DFT-PBE run on TaSSe, 2D sheet finished: electronic DOS in a window of about ±0.2 eV centered on the Fermi energy = 0.806 states/eV per atom
TPSS run on TiNbO4 (titanium niobium oxide) (space group #119), -0.8% uniaxial strain along [110] finished: electronic DOS in a window of about ±0.2 eV centered on the Fermi energy = 0.524 states/eV per atom, spin polarisation in the vicinity of the Fermi level = 73.92 %, maximum local spin moment = 0.472 μ_B
DFT-PBE run on TaVN2 (tantalum vanadium nitride) (space group #44) (remark: doubtful) finished: electronic DOS in a window of about ±0.2 eV centered on the Fermi energy = 0.089 states/eV per atom
DFT (LDA) run on TiMoN (titanium molybdenum nitride) (space group #119) finished: electronic DOS in a window of about ±0.2 eV centered on the Fermi energy = 0.503 states/eV per atom
rSCAN run on WAsBr (space group P-6m2) finished: electronic DOS in a window of about ±0.2 eV centered on the Fermi energy = 0.690 states/eV per atom
rev-vdW-DF2 run on CdMoCl6 (cadmium molybdenum chloride) (space group #166) finished: electronic DOS in a window of about ±0.2 eV centered on the Fermi energy = 0.684 states/eV per atom, spin polarisation in the vicinity of the Fermi level = 100 %, maximum local spin moment = 1.636 μ_B
TPSS run on CaZrP2 (calcium zirconium phosphide) (space group #166) finished: electronic DOS in a window of about ±0.2 eV centered on the Fermi energy = 0.146 states/eV per atom
DFT-r2SCAN run on AlB2-type scandium diboride finished: electronic DOS in a window of about ±0.2 eV centered on the Fermi energy = 0.281 states/eV per atom, average electron speed at the Fermi level = 6.319 10⁵ m/s, modulus of rigidity (Hill average) = 202.6 GPa, isotropic Young's modulus in the Voigt–Reuss–Hill (VRH) scheme = 452.0 GPa, second-order elastic constant C11 = 510.6 GPa, second-order elastic constant C12 = 46.98 GPa [experiment: Young's modulus = 480 GPa (experiment quoted from Levchenko et al.)]
DFT-PBEsol run on ordered ReSe0.5Te1.5 (space group #156) finished: electronic DOS in a window of about ±0.2 eV centered on the Fermi energy = 0.907 states/eV per atom, spin polarisation in the vicinity of the Fermi level = 15.72 %, maximum local spin moment = 0.542 μ_B
DFT-PBE run on AuSb (gold antimonide), 2D sheet finished: electronic DOS in a window of about ±0.2 eV centered on the Fermi energy = 0.751 states/eV per atom
DFT-PBEsol run on AsAlN2 (space group #156) finished: electronic DOS in a window of about ±0.2 eV centered on the Fermi energy = 0.340 states/eV per atom
rev-vdW-DF2 run on SbBN2 (space group Pmmn), at 3 GPa finished: electronic DOS in a window of about ±0.2 eV centered on the Fermi energy = 0.278 states/eV per atom
DFT-PBEsol run on ordered W0.5Mo0.5Co3 (space group #187) finished: electronic DOS in a window of about ±0.2 eV centered on the Fermi energy = 0.901 states/eV per atom, spin polarisation in the vicinity of the Fermi level = -1.57 %, maximum local spin moment = 0.246 μ_B
DFT-PBE run on Sb (antimony) (space group #221) finished: electronic DOS in a window of about ±0.2 eV centered on the Fermi energy = 0.500 states/eV per atom, average electron speed at the Fermi level = 15.62 10⁵ m/s
DFT-PBEsol run on ordered Sn0.625Ge0.375 (space group #8), +2% uniaxial strain along [010] finished: electronic DOS in a window of about ±0.2 eV centered on the Fermi energy = 0.091 states/eV per atom, strain-induced change in total energy = 2.476 meV per atom, longitudinal stress in uniaxial tension (+) or compression (−) = 1.379 GPa
r2SCAN+rVV10 run on Ge2Ga2Se5 (space group P-3m1) finished: electronic DOS in a window of about ±0.2 eV centered on the Fermi energy = 0.135 states/eV per atom
revPBE+D3(BJ)+U run on SnCuO2 (tin copper oxide), 2D sheet, +2.4% uniaxial strain in its plane, at right angles to a shortest lattice vector (remark: doubtful) finished: electronic DOS in a window of about ±0.2 eV centered on the Fermi energy = 0.340 states/eV per atom
WC run on SrRuO3 (space group Cmcm) finished: electronic DOS in a window of about ±0.2 eV centered on the Fermi energy = 0.617 states/eV per atom
DFT-PBEsol run on intermetallic Cr2Tl (space group #139) finished: electronic DOS in a window of about ±0.2 eV centered on the Fermi energy = 0.926 states/eV per atom, average electron speed at the Fermi level = 2.970 10⁵ m/s
r2SCAN+rVV10 run on beta-PtZr finished: electronic DOS in a window of about ±0.2 eV centered on the Fermi energy = 0.957 states/eV per atom, average electron speed at the Fermi level = 5.622 10⁵ m/s
DFT (LDA) run on intermetallic FePtCo6 (space group #123) finished: electronic DOS in a window of about ±0.2 eV centered on the Fermi energy = 1.378 states/eV per atom, spin polarisation in the vicinity of the Fermi level = -40.08 %, maximum local spin moment = 2.388 μ_B
DFT-PBEsol run on VWS2Se2, sheet finished: electronic DOS in a window of about ±0.2 eV centered on the Fermi energy = 0.586 states/eV per atom
DFT (LDA) run on D022 vanadium trialuminide (space group #139) (remark: doubtful) finished: electronic DOS in a window of about ±0.2 eV centered on the Fermi energy = 0.210 states/eV per atom
DFT-PBE run on intermetallic CoNiCu2 (space group #156), -1% biaxial strain in the (0001) plane finished: electronic DOS in a window of about ±0.2 eV centered on the Fermi energy = 0.936 states/eV per atom, average electron speed at the Fermi level = 3.120 10⁵ m/s, spin polarisation in the vicinity of the Fermi level = -64.47 %, maximum local spin moment = 1.648 μ_B, strain-induced change in total energy = 2.642 meV per atom, ⟨σ∥⟩ (tension positive) = -3.747 GPa
optB88-vdW run on intermetallic Ca3La3Sn2 (space group #47), -1.5% biaxial strain in the (001) plane finished: electronic DOS in a window of about ±0.2 eV centered on the Fermi energy = 0.969 states/eV per atom, strain-induced change in total energy = 3.656 meV per atom, ⟨σ∥⟩ (tension positive) = -1.186 GPa
DFT (LDA) run on Co3Ni3Cd2C2 (cobalt nickel cadmium carbide) (space group #99), +1.5% biaxial strain in the (110) plane finished: electronic DOS in a window of about ±0.2 eV centered on the Fermi energy = 0.752 states/eV per atom, maximum local spin moment = 0.006 μ_B
DFT-PBEsol run on LaFeSi (lanthanum iron silicide) (space group #129), -3% uniaxial strain along [001] finished: electronic DOS in a window of about ±0.2 eV centered on the Fermi energy = 0.860 states/eV per atom, strain-induced change in total energy = 3.592 meV per atom, longitudinal stress in uniaxial tension (+) or compression (−) = -2.120 GPa
DFT-PBE run on Ti2Sn2ReSe10 (titanium tin rhenium selenide), 2D sheet finished: electronic DOS in a window of about ±0.2 eV centered on the Fermi energy = 0.505 states/eV per atom, spin polarisation in the vicinity of the Fermi level = 2.44 %, maximum local spin moment = 0.297 μ_B
DFT (LDA) run on ordered Ga0.5Al0.5Bi (space group #156) finished: electronic DOS in a window of about ±0.2 eV centered on the Fermi energy = 0.031 states/eV per atom
DFT (LDA) run on InGaSTe2, 2D sheet finished: electronic DOS in a window of about ±0.2 eV centered on the Fermi energy = 0.376 states/eV per atom
DFT-PBEsol run on intermetallic MgLiSn (space group #216), +2% uniaxial strain along [111] finished: electronic DOS in a window of about ±0.2 eV centered on the Fermi energy = 0.433 states/eV per atom, average electron speed at the Fermi level = 8.250 10⁵ m/s, strain-induced change in total energy = 0.957 meV per atom
DFT-r2SCAN run on L12 Pd3Pt (space group Pm-3m) finished: electronic DOS in a window of about ±0.2 eV centered on the Fermi energy = 1.840 states/eV per atom, average electron speed at the Fermi level = 2.756 10⁵ m/s